Calculated properties

Al2InTlRh8Sc4 (I4/mmm) by HISS => calculated energy gap 0.00 eV
Pd2Co (Immm), (001) surface plane, 4.0 Å thin film by BEEF-vdW => net magnetic moment μ 0.96 μB/atom
Ga3CaBa3 (P6_3/mmc) by DFT-r2SCAN => mean density of states in a window of roughly ±0.4 eV centred on EF 0.552 states/eV per atom
Zn4Cu3Pt (Pmma), Zn(Pt)⁰, 32-atom host supercell, chemical potentials taken from the elemental phases by r²SCAN+SOC (remark: doubtful: it includes the strain energy of another functional's geometry) => formation enthalpy 1.13 eV
Cr2W2CN3 (P-6m2), C(i)⁰, 32-atom host supercell, chemical potentials taken from the elemental phases by PET-OMat-S (machine-learned potential) => formation enthalpy 3.74 eV
ordered Ga0.4Al0.6 (R-3m) by PBEsol+D3(BJ) => calculated energy gap 0.00 eV
WCa3O6 (R-3) by SCAN+rVV10 => calculated largest energy gap near the Fermi level 3.781 eV, calculated HOMO-LUMO energy gap ΔEHL 3.781 eV [measured: WCa3O6 (P21/c): band gap = 3.6 eV (powder, diffuse reflectance)]
GaHgSbTe (R3m) by DFT-r2SCAN => a-axis lattice constant 4.453 Å, c-axis lattice parameter 22.31 Å, theoretical density 6.758 g cm⁻³, mean NN distance 2.684 Å, closest atom–atom distance 2.652 Å